Computed values

| compound | symmetry | system | functional | remark | result | measured |
|---|---|---|---|---|---|---|
| AgPbSeI | R3m, rhombohedral | - | DFT-PBEsol | - | ε(0) 37 | - |
| ordered PbSnS₁.₅Te₀.₅ | Cm, monoclinic | - | DFT-r2SCAN | - | cell volume per atom 28 Å^3/atom | - |
| CaNiPt₂Al₂ | Cmmm, orthorhombic | - | r²SCAN+rVV10 | - | heat of formation -0.9 eV/atom | - |
| WC-type RuB | - | - | PET-OMAD-S (machine-learned potential) | - | cell volume per atom 10 Å^3/atom | - |
| YLa₂Ga₃ | P4/mmm, tetragonal | - | DFT-r2SCAN | - | heat of formation -0.6 eV/atom | - |
| Mg₆HfO₈ | Fm3̄m, cubic | - | DFT-PBEsol | - | bulk modulus 131 GPa | - |
| Nb₅Co | P4/mmm, tetragonal | - | DFT-HSE06 | - | cell volume per atom 17 Å^3/atom | - |
| In₄SnO₈ | C2/m, monoclinic | under uniaxial strain of -0.8% in the [001] direction | MACE-MPA-0 (machine-learned potential) | - | energy difference ΔE with respect to the unstrained lattice 0.351 meV atom⁻¹; stress along the uniaxial loading direction (positive for tension) -0.915 GPa | - |
| IrMnTe₄ | P2/m, monoclinic | - | vdW-DF-cx | - | net magnetization 0.5 μB per atom | - |
| YBiO₂I₂ | P4mm, tetragonal | - | rVV10 | - | lowest q = 0 optical phonon frequency ν_opt (minus sign if imaginary) 48.13 1/cm | - |
| VRu₃ | P6₃/mmc, hexagonal | - | MACE-MPA-0 (machine-learned potential) | - | cell volume per atom 14 Å^3/atom | - |
| SrGaInS₄ | P4/nbm, tetragonal | - | SevenNet-0 (machine-learned potential) | - | cell volume per atom 25 Å^3/atom | - |
| Ga₄AlAs₂N₃ | P1, triclinic | - | DFT-r2SCAN | doubtful | hole eff. mass (directional harmonic avg.) 0.328 m₀ | - |
| CaTaN₂ | R3̄m, rhombohedral | - | DFT-HSE06 | - | calculated band gap 0.0 eV | - |
| Zr5TaC2N4 | P-6m2 | - | DFT-PBEsol | without LO-TO splitting | highest phonon wavenumber at q = 0 (without LO–TO splitting) 691 1/cm | - |
| HfZrNiS₄ | Cm, monoclinic | - | r²SCAN+rVV10 | - | cell volume per atom 19 Å^3/atom | - |
| TiIrRhIn | I4̄m2, tetragonal | - | SCAN | - | near-Fermi-level density of states (DOS, window half-width ≈ 0.2 eV) 0.277 states/eV per atom; Fermi velocity averaged over the Fermi surface 6.693 10⁵ m/s | - |
| Sc₃Bi₂ | R3̄m, rhombohedral | - | DFT-HSE06 | - | heat of formation -0.6 eV/atom | - |
| KAg₃ZrSe₄ | P4̄3m, cubic | under uniaxial strain of -0.8% in the [110] direction | DFT-PBEsol | - | calculated minimum direct energy gap 1.667 eV | - |
| SrAg₅ | P6/mmm, hexagonal | - | vdW-DF2 | - | lowest q = 0 optical phonon frequency ν_opt (minus sign if imaginary) 34.20 1/cm | - |
| LiVCoAl | F4̄3m, cubic | - | DFT-r2SCAN | - | cell volume per atom 12 Å^3/atom | - |
| Nb₃Sb | Pm3̄n, cubic | - | MS1 | - | near-Fermi-level density of states (DOS, window half-width ≈ 0.4 eV) 0.695 states/eV per atom | - |
| KZrO₃ | C2/m, monoclinic | - | DFT-PBEsol | - | bulk modulus 105 GPa | - |
| InSb₃SSe₅ | Cm, monoclinic | - | r²SCAN+D3(BJ) | - | ρ_calc 5.699 g cm⁻³; average nearest-neighbor distance ⟨d_NN⟩ 2.708 Å; unit-cell parameter a 19.21 Å; unit-cell parameter b 3.969 Å; c-axis lattice parameter 6.978 Å; interaxial angle β in the conventional cell 96.59 degrees | - |
| LiCd2GaS4 | I-42m | +1.5% biaxial strain in the (001) plane | DFT-r2SCAN | - | energy difference ΔE with respect to the unstrained lattice 1.401 meV atom⁻¹; average in-plane stress (tensile positive) 0.647 GPa | - |
| AgInCl₄ | I4̄, tetragonal | keeping the NaInCl₄ lattice | DFT-HSE06 | doubtful: it relaxed to a cell whose proportions differ from the given one's by over 8%; without LO-TO splitting | highest phonon wavenumber at q = 0 (without LO–TO splitting) 319 1/cm | - |
| Pb₇Se₅Te₂ | R3̄m, rhombohedral | - | PET-MAD-S 1.6 (machine-learned potential) | - | elastic constant C44 35.99 GPa; polycrystalline Poisson's ratio ν (Hill average) 0.291; isotropic aggregate V_P 3.024 km s⁻¹; transverse elastic wave velocity in the polycrystal 1.642 km s⁻¹; θ_D^el 173.4 K | - |
| α-cristobalite GeO2 | P41212 | - | DFT-HSE06 | without LO-TO splitting | highest phonon wavenumber at q = 0 (without LO–TO splitting) 979 1/cm | GeO2 (rutile-type, P42/mnm): highest zone-centre phonon 873 cm⁻¹ (300 K, micro-Raman spectroscopy) |
| Sr₂CuZnO₄ | P4/mmm, tetragonal | - | DFT-r2SCAN | without LO-TO splitting | highest phonon wavenumber at q = 0 (without LO–TO splitting) 764 1/cm | - |
| Hf₂NbAlC₄ | Pmmm, orthorhombic | - | DFT-r2SCAN | - | heat of formation -0.6 eV/atom | - |
| Ti₂VAu | Ama2, orthorhombic | - | DFT-r2SCAN | - | cell volume per atom 16 Å^3/atom | - |
| CaGeO3 perovskite | Pnma | -2.25% biaxial strain in the (100) plane, other dimensions held | evGW0@PBEsol | - | calculated minimum direct energy gap 5.210 eV | - |